Q: What does optB88-vdW give for LuPbAsI2 in P-6m2?
A: The hole mass (harmonic mean over directions) is 0.913 m_e.

Q: What does r2SCAN+rVV10 give for ordered VTa0.5Nb0.5O4 in #6 (moments aligned ferromagnetically) (remark: doubtful: it includes the strain energy of another functional's geometry)?
A: The energy of formation is -2.90 eV per atom.

Task: estimate the DFT (LDA) result for TaWSSe3 in #156 (biaxial ε_∥ = +1.5%, (0001) plane).
Answer: calculated band gap 0.00 eV

Q: What does PET-OMat-S (machine-learned potential) give for ordered Sn0.5Si0.5C4 in #8?
A: The volume is 8.3 Å³ per atom.

Q: What does DFT (PBEsol) give for titanium tungsten carbide (Ti4WC5) in #166 (uniaxially strained by +2% along [0001])?
A: The mean transverse strain is -0.445 %.

Task: estimate the DFT (PBE) result for manganese selenide (MnSe2) in #205 (spin polarization neglected).
Answer: volume 16.8 Å³ per atom

Q: What does SevenNet-0 (machine-learned potential) give for ordered Na0.5Li0.5TaO3 in #25 (remark: without LO-TO splitting)?
A: The top optical phonon is 846 cm⁻¹.

Task: estimate the DFT (PBE) result for ordered In0.75Ga0.25As0.5Sb0.5 in #160 (uniaxially strained by -1% along [11-20]).
Answer: lattice constant c 43.83 Å, density 5.357 g/cm³, mean distance to the nearest neighbour 2.687 Å, shortest distance from Ga to its first shell of neighbours 2.685 Å, longest distance from Ga to its first shell of neighbours 2.719 Å and mean transverse strain 0.272 %

Q: What does PBE+D3(BJ) give for CdHfBr6 in R3?
A: The shear modulus (Hill average) is 6.98 GPa, the Young's modulus (Hill average) is 17.67 GPa, the elastic constant C11 is 28.26 GPa, the elastic constant C12 is 11.52 GPa and the elastic constant C13 is 4.14 GPa.

Task: estimate the DFT (PBEsol) result for ordered Ta0.5Nb0.5Cr2 in #216.
Answer: density of states within about 0.2 eV of the Fermi level 1.084 states/eV per atom

Experiment gives unstrained SrTiO3 (Pm-3m) a volume of 11.85 Å³/atom (diffraction).
Task: estimate the DFT (PBEsol) result for cubic SrTiO3 in Pm-3m (+2% uniaxial strain along [110]).
Answer: volume 11.9 Å³ per atom

Q: What does PW91 give for manganese ruthenium oxide (MnRuO3) in #161?
A: The calculated band gap is 0.00 eV.

Q: What does DFT (PBE) give for Ti4Al2CN in #164 (remark: doubtful: it includes the strain energy of another functional's geometry)?
A: The energy of formation is -0.96 eV per atom.

Task: estimate the SevenNet-l3i5+D3(BJ) (machine-learned potential) result for lanthanum lead tantalum oxide (LaPb2TaO6) in #148.
Answer: volume 15.5 Å³ per atom

Task: estimate the vdW-DF result for beta-PbF2 (biaxial ε_∥ = +2.4%, (001) plane) (remark: doubtful).
Answer: hole mass (harmonic mean over directions) 5.001 m_e

Q: What does DFT (PBEsol) give for a freestanding sheet of calcium mercury chloride (CaHgCl4) (remark: without LO-TO splitting)?
A: The top optical phonon is 268 cm⁻¹.

Q: What does DFT (PBEsol) give for CuAu-ordered GaAlAs2 in P-4m2?
A: The density is 4.486 g/cm³, the mean distance to the nearest neighbour is 2.456 Å, the lattice constant a is 4.014 Å, the lattice constant c is 5.664 Å and the shortest distance from Ga to another atom is 2.457 Å.

Task: estimate the DFT (r2SCAN) result for SnWSeTe3 in #156 (P = 3 GPa).
Answer: density of states within about 0.2 eV of the Fermi level 0.388 states/eV per atom

Task: estimate the MACE-MPA-0+D3(BJ) (machine-learned potential) result for ordered GaTe0.25Se0.5S0.25 in #156.
Answer: bulk modulus 31 GPa

Task: estimate the MACE-MPA-0 (machine-learned potential) result for In4As3N in #215.
Answer: bulk modulus 60 GPa

Task: estimate the DFT (PBEsol) result for AuLiGa in F-43m.
Answer: volume 18.1 Å³ per atom

Q: What does DFT (PBEsol) give for zinc chromium germanide (Zn2CrGe2) in #44?
A: The density is 6.762 g/cm³, the mean distance to the nearest neighbour is 2.431 Å, the lattice constant a is 4.071 Å, the lattice constant b is 5.537 Å, the lattice constant c is 7.148 Å and the mean distance from the Zn site to its 8 nearest neighbours is 2.612 Å.

Task: estimate the DFT (PBEsol) result for yttrium indium nitride (YInN2) in #123.
Answer: energy of formation -0.82 eV per atom

Task: estimate the DFT (r2SCAN) result for InGaSbAs in R3m.
Answer: volume 29.0 Å³ per atom